## OSn (space group Pmn2_1, #31)
PBE+D3(BJ) results
unit cell dimension a: 3.347 Å
length of lattice vector b: 5.717 Å
c lattice constant: 3.910 Å

## Nb3BC (space group Pmc21)
PET-OMAD-S (machine-learned potential) results
shear sound speed (polycrystalline): 4.310 km/s
θ_D from the mean sound velocity: 621.7 K

## CCr2NNb2 (space group P2_1/m, #11), neutral chromium vacancy (V(Cr)) (next to 1 C), pure-element reservoirs, 24-atom supercell
LDA results
remark: doubtful: it includes the strain energy of another functional's geometry
formation energy E_f: 3.6 eV

## ordered AlAs0.25Sb0.75 (space group Cm, #8), (010) surface plane, 8.6 Å slab
PBEsol results
theoretical minimum direct band gap: 1.089 eV

## PY (space group Fm-3m, #225), (001) surface plane, 14.0 Å slab
PBEsol results
electronic DOS in a window of about ±0.2 eV centered on the Fermi energy: 0.103 states/eV per atom

## BiSbTe3 (space group R3m, #160), two-dimensional crystal, 1 layer thick
HSE06@PBE results
remark: doubtful
VBM depth below vacuum: 5.2 eV

## antiferrodistortive O3SrTi, (100) surface plane, 8.3 Å slab
SevenNet-0 (machine-learned potential) results
γ_surf: 0.9 J/m²

## GaAl3PSb3 (space group Pm)
PBEsol+D3 results
average electron effective mass: 0.21 m0

## ordered W0.5Mo0.5S2, two-dimensional crystal
PBE results
VBM depth below vacuum: 5.8 eV

## AlNZr3 (space group Cmcm, #63), neutral aluminum-on-zirconium antisite (Al(Zr)) (15-fold site), pure-element reservoirs, 30-atom supercell
r²SCAN results
remark: doubtful: it includes the strain energy of another functional's geometry
formation energy E_f: 2.1 eV

## In2AlAs3 (space group I-4m2), (100) surface, 6.3 Å film
LDA results
CBM depth below vacuum: 4.9 eV

## Cl6NiTi (space group R3, #146), two-dimensional crystal, 1 layer thick
rev-vdW-DF2 results
remark: doubtful
direction-averaged hole mass m_h (harmonic mean): 4.103 m0

## GeSi5 (space group I-4m2, #119), (100) surface plane, hydrogen-terminated film, 7.8 Å thick
BLYP results
VBM depth below vacuum: 4.5 eV

## MgO6V2 (space group C2/m, #12), (110) surface plane, 6.5 Å slab
LAK results
CBM depth below vacuum: 4.9 eV

## C (space group R-3m, #166), two-dimensional crystal, layer count 4
r²SCAN results
remark: doubtful
work function: 4.3 eV
lab value: C (graphene monolayer, P63/mmc): work function 4.4 eV (monolayer, UPS)

## N5NbTi4 (space group Immm, #71), (001) surface plane, 22.6 Å slab
PBEsol results
work function: 3.1 eV

## Mg3SnGe2Si2N8 (space group P1)
PBE0@PBE results
theoretical energy band gap: 3.4 eV

## BaSi2 (space group Pnma)
PBEsol results
formation enthalpy: -0.4 eV per atom
lab value: formation enthalpy -36.6 kcal/mol (298 K)

## Ta3TiC4 (space group C2/m), S substituting for C (next to 5 Ta and 1 Ti), 25% S
PBEsol results
electronic DOS in a window of about ±0.4 eV centered on the Fermi energy: 0.404 states/eV per atom

## WZr3Se8 (space group Pmm2)
rev-vdW-DF2 results
electronic DOS in a window of about ±0.4 eV centered on the Fermi energy: 0.493 states/eV per atom

## Ag2Se (space group Cmcm, #63), (100) surface plane, 4.6 Å slab
SevenNet-0 (machine-learned potential) results
γ_surf: 0.2 J/m²

## GeMoSi3W (space group P4mm, #99), neutral silicon-on-tungsten antisite (Si(W)), pure-element reservoirs, 24-atom supercell
LDA results
formation energy E_f: 4.6 eV

## ordered Hf0.5Zr0.5O2 (space group I-4m2, #119)
r²SCAN results
unit cell dimension a: 4.003 Å
c lattice constant: 10.62 Å

## rutile GeO2, antimony replacing germanium (Sb(Ge)), 1-in-8 replacement
PBEsol results
energy of substitution: 2.3 eV

## P2W (space group C2/m, #12), (100) surface plane, 11.1 Å slab
PW91 results
electronic DOS in a window of about ±0.2 eV centered on the Fermi energy: 0.417 states/eV per atom

## WPtPd (space group Imm2), (100) surface, 5.5 Å film
PBE results
electronic DOS in a window of about ±0.2 eV centered on the Fermi energy: 0.529 states/eV per atom

## AlN3ScY (space group P3m1, #156), carbon replacing nitrogen (C(N)) (next to 3 Sc and 3 Y), 1-in-12 replacement
PBE results
unit cell dimension a: 3.215 Å
c lattice constant: 7.820 Å
average bond length at the dopant site (6 nearest neighbors): 2.341 Å
volumetric strain based on volume per atom: 0.967 %

## BiLa2Sb (space group R-3m, #166)
PBEsol results
formation enthalpy: -1.2 eV per atom

## CNb (space group F-43m, #216), (110) surface plane, 3.4 Å slab
PBE results
γ_surf: 2.1 J/m²
lab value: CNb (Fm-3m): mean surface energy 2.35 J/m²

## SSn (space group Pnma, #62), (010) surface plane, 8.0 Å slab
PBEsol results
VBM depth below vacuum: 5.2 eV
lab value: SSn (Pnma): ionisation energy 4.71 eV (single crystal, 300 K, XPS)

## ScAlO3 (space group R32)
PBEsol results
C13: 128.9 GPa
C33: 318.5 GPa
C44: 103.1 GPa

## Al2As2Ga3P3 (space group Imm2, #44), (100) surface plane, 3.9 Å slab
PBE results
VBM depth below vacuum: 5.4 eV